- InNbO4 (P2/c): RPBE calculated band gap 3.1 eV
- Nd$_{10}$OSe$_{14}$ (No. 142): revPBE+D3 (remark: 4f levels left out) calculated band gap 1.4 eV
- Zn2PN3 (Cmc21): PBE0 calculated band gap 4.9 eV; vs measured: band gap 3.7 eV (powder, diffuse reflectance)
- monazite-type SrSeO$_4$, on the r2SCAN structure: DD-RSH-CAM with spin-orbit coupling calculated band gap 8.7 eV
- NaLuS$_2$ (No. 166), on the r2SCAN structure: G₀W₀@r²SCAN calculated band gap 4.0 eV
- KVO3 (Pbcm): PBE0 calculated band gap 5.6 eV; vs measured: band gap 3.1 eV (powder, 295 K, diffuse reflectance)
- rock-salt AgBr, on the r2SCAN structure: DD-RSH-CAM with spin-orbit coupling calculated band gap 2.9 eV; vs measured: band gap 2.69 eV (4.2 K, optical absorption)
- KSi$_2$P$_3$ (No. 15), on the r2SCAN structure: PBE0 calculated band gap 2.4 eV
- spinel CdIn$_2$O$_4$, on the r2SCAN structure: G₀W₀@r²SCAN calculated band gap 2.8 eV
- KBaB5O9 (P21/c): revTPSS calculated band gap 5.4 eV
- Ba$_5$Ta$_4$O$_{15}$ (No. 164), on the r2SCAN structure: an optimally tuned hybrid with spin-orbit coupling calculated band gap 5.1 eV; vs measured: band gap 3.98 eV (powder, UV-vis diffuse reflectance)
- orthorhombic LaGaO$_3$, on the r2SCAN structure: G₀W₀@r²SCAN, plus r²SCAN's shift by spin-orbit coupling calculated band gap 5.9 eV; vs measured: band gap 4.4 eV
- spinel ZnFe$_2$O$_4$: r²SCAN+rVV10 calculated band gap 1.3 eV; vs measured: band gap 1.88 eV
- FeGa$_3$ (No. 136), on the r2SCAN structure: B3LYP calculated band gap 1.4 eV
- SrCd$_2$Sb$_2$ (No. 164), on the r2SCAN+rVV10 structure: QSGW calculated band gap 0.8 eV
- antifluorite Mg$_2$Pb, on the r2SCAN structure: r²SCAN0 calculated band gap 1.1 eV
- fangite (Tl$_3$AsS$_4$): revTPSS calculated band gap 1.6 eV; vs measured: band gap 1.8 eV
- TaCl5 (C2/m): HSE06+D3 calculated band gap 4.0 eV
- rock-salt CaO (No. 225): PBE calculated band gap 3.7 eV; vs measured: band gap 6.9 eV (direct, from optical data)
- Rb3Sb2Br9 (P-3m1), on the r2SCAN+rVV10 structure: HISS calculated band gap 2.5 eV; vs measured: optical gap 2.48 eV
- phase II CsNO$_3$: vdW-DF2 calculated band gap 3.2 eV
- Ta$_2$NiS$_5$ (No. 63): HSE06+D3 calculated band gap 0.4 eV; vs measured: band gap 0.3 eV (single crystal, 15 K, electronic Raman scattering)
- kyawthuite (BiSbO$_4$) (No. 15): PBE calculated band gap 2.4 eV
- rock-salt AgCl: HSE06 calculated band gap 2.4 eV; vs measured: band gap 3.3 eV (face-centred cubic)
- rutile SnO2 (P42/mnm), on the r2SCAN structure: HLE17 calculated band gap 1.5 eV; vs measured: band gap 3.6 eV (300 K, optical)
- CaGa$_2$O$_4$ (No. 33): r²SCAN+D4 calculated band gap 3.8 eV
- Ti3O5(OH)2 (C2/m), on the r2SCAN+rVV10 structure: HSE06 with spin-orbit coupling calculated band gap 4.8 eV; vs measured: Ti3O5(OH)2 (layered trititanate, C2/m): band gap 3.65 eV (nanostructure, UV-vis diffuse reflectance)
- Ag$_2$PdO$_2$ (No. 71), on the r2SCAN structure: G₀W₀@HSE06 calculated band gap 1.3 eV
- Ca$_5$(BO$_3$)$_3$F (No. 8): revPBE calculated band gap 4.3 eV
- GdN (No. 225): PBE0 calculated band gap 0.6 eV; vs measured: GdN (Fm-3m): band gap 0.95 eV (film, 95 nm, optical absorption)
- claudetite I (As$_2$O$_3$), on the r2SCAN+rVV10 structure: HSE06 with spin-orbit coupling calculated band gap 5.0 eV; vs measured: band gap 4.0 eV (monoclinic)
- melilite-type Sr$_2$CdGe$_2$OS$_6$: PBE0 calculated band gap 4.3 eV; vs measured: band gap 3.13 eV (tetragonal)